Calculations on rhombohedral ScInBi2O6 in R3 (under +2.25% shear between [0001] and [11-20]) with LDA yield a directionally averaged hole effective mass (harmonic mean) of 3.412 m_e.
When Al0.5In0.5N (alloy, wurtzite, P63mc) is measured, the optical gap is 2.56 eV (film, sputtered on sapphire, degenerate n-type 10^20-10^21 cm-3, Burstein-Moss shifted). With PBEsol, we obtain for monoclinic AlInN2 in Pm (ordering with Pm symmetry, 44% of pairs unlike) a calculated minimum direct band gap of 1.811 eV.
With PET-MAD-S 1.6 (machine-learned potential), we obtain for InGaPSb in P3m1 (+2% biaxial strain in the (0001) plane, other dimensions held) a lowest optical-branch frequency at the BZ center (negative for an imaginary mode) of 49.40 cm⁻¹.
With PBE, we obtain for an atomically thin sheet of WMoTe4 an a-axis length of 3.549 angstrom, a unit cell dimension b of 6.147 angstrom, a mean nearest-neighbor separation of 2.731 angstrom and a thickness d from the bottommost to the topmost atom of 3.617 angstrom.
With PBEsol+U, we obtain for cubic Gd2O3 in Ia-3 a maximum spin magnetic moment on a single atom of 6.848 μB.
Calculations on an atomically thin sheet of WTe2 (under an in-plane biaxial strain of +1%) with MACE-MPA-0 (machine-learned potential) yield a ΔE vs. the undeformed cell of 3.222 meV atom⁻¹ and a mean in-plane 2D stress (positive = tensile) of 1.400 N/m.
With PBE, we obtain for hexagonal Cu6CTe in P-6m2 a DOS within ~0.2 eV of EF of 0.192 states/eV per atom.
Calculations on monoclinic InGa3Al2Sb6 in Cm with PBEsol yield a calculated minimum direct band gap of 0.164 eV.
With PET-OMat-S (machine-learned potential), we obtain for tetragonal In2GaAlP4 in P-4m2 (+0.5% equibiaxial strain in (001)) an average volume per atom of 23.6 A^3/atom.
With PBE, we obtain for hexagonal AuCd in P-6m2 a bulk modulus K of 80 GPa.
Calculations on orthorhombic Cu2PtNi in Cmmm with r2SCAN yield an average electron speed at the Fermi level of 3.731 10⁵ m/s and a maximum spin magnetic moment on a single atom of 0.790 μB.
Calculations on α-NaAlO2 in R-3m (+0.5% uniaxial strain along [1-100]) with PET-OMat-S (machine-learned potential) yield an average volume per atom of 9.8 A^3/atom.
Calculations on γ′-Fe4C (-1.5% strain applied along the [111] axis) with PBE yield an average volume per atom of 10.8 A^3/atom.
With LDA (VWN), we obtain for FeCo2Pd in Pmm2 a DOS within ~0.2 eV of EF of 0.961 states/eV per atom, an average electron speed at the Fermi level of 2.551 10⁵ m/s, a spin polarization near the Fermi level of -66.32 % and a maximum spin magnetic moment on a single atom of 2.609 μB.
With SevenNet-l3i5 (machine-learned potential), we obtain for orthorhombic Mg3PAs in Pmm2 a VRH shear modulus G of 31.64 GPa and a Young's modulus (Voigt–Reuss–Hill average) of 79.22 GPa.
With PBEsol, we obtain for ZrNbCN in P4/mmm (+3.6% biaxial strain in the (001) plane) a lowest optical-branch frequency at the BZ center (negative for an imaginary mode) of 182.6 cm⁻¹.
With PBE, we obtain for orthorhombic MoCr2Si6 in C222 (+1% biaxial strain parallel to (001), zero out-of-plane strain) a mean nearest-neighbor separation of 2.488 angstrom, a shortest center-to-vertex distance in the Mo coordination polyhedron of 2.561 angstrom and a longest Mo bond length in the first coordination shell of 2.622 angstrom.
Calculations on CuAu-ordered Ga2AsSb (at the lattice parameters of Al2AsSb) with PBEsol yield a mean nearest-neighbor separation of 2.534 angstrom and a mean bond length between the Ga site and its 4 nearest neighbours of 2.563 angstrom.
With PBEsol, we obtain for tetragonal RbCuVN2 in P-4m2 (at the lattice parameters of KCuVN2) a DOS within ~0.2 eV of EF of 0.415 states/eV per atom, a spin polarization near the Fermi level of 41.42 % and a maximum spin magnetic moment on a single atom of 0.642 μB.
With PBEsol, we obtain for Co3Pt3PdZn in P4mm a DOS within ~0.2 eV of EF of 1.010 states/eV per atom, a spin polarization near the Fermi level of -63.59 % and a maximum spin magnetic moment on a single atom of 1.883 μB.
With HSE06@PBE, we obtain for HfSn2SiO8 in Pmmm (+1% biaxial strain in the (001) plane) a calculated band-gap energy of 3.38 eV.
Calculations on cubic Sn2AlBiO6 in Fm-3m with r2SCAN yield a density of 7.506 g/cm3, a mean nearest-neighbor separation of 2.102 angstrom, an a-axis length of 7.957 angstrom and a mean bond length between the Sn site and its 12 nearest neighbours of 2.815 angstrom.
With PBE, we obtain for monoclinic Pb4SSeTe2 in P2/m a calculated minimum direct band gap of 0.614 eV.
Calculations on trigonal Zn6S5Se in P3m1 (-1% equibiaxial strain in (0001)) with Stillinger-Weber (force field) yield a ΔE vs. the undeformed cell of 1.507 meV atom⁻¹ and a mean in-plane stress (negative in compression) of -1.218 GPa.
Calculations on monoclinic Sn2Ge2SeS2Te in Pm (-1.6% strain applied along the [001] axis) with PBE0@PBE (remark: doubtful: the k-points may have missed a band edge, or a crossing of bands) yield a calculated band-gap energy of 1.33 eV.
Calculations on orthorhombic AuInH4 in Cmmm with PBE+D3(BJ) yield a DOS within ~0.2 eV of EF of 0.076 states/eV per atom.
Calculations on TaW6Mo in P2/m (+2% biaxial strain in the (001) plane) with PBEsol yield a longest Ta bond length in the first coordination shell of 2.797 angstrom and a strain perpendicular to the (001) plane of -1.599 %.
Calculations on CuAu-I ordered InGaAs2 with LDA (VWN) (remark: doubtful: it includes the strain energy of another functional's geometry) yield an energy per atom referenced to the P3m1 structure of -20.70 meV atom⁻¹.
Calculations on tetragonal TaSbS5 in I4mm with PBEsol yield a formation energy per atom of -0.16 eV atom⁻¹.
Calculations on rhombohedral Fe5Ni3Pt2 in R-3m with EAM (force field) yield a lowest optical-branch frequency at the BZ center (negative for an imaginary mode) of 85.53 cm⁻¹.
In experiments on Ge (Fd-3m), the volume is 22.64 Å³/atom (298 K, diffraction). With optB88-vdW, we obtain for simple cubic Ge in Pm-3m an average volume per atom of 20.9 A^3/atom.
With PBE, we obtain for δ-Pd2Al3 (+1.5% equibiaxial strain in (11-20)) a calculated band-gap energy of 0.00 eV.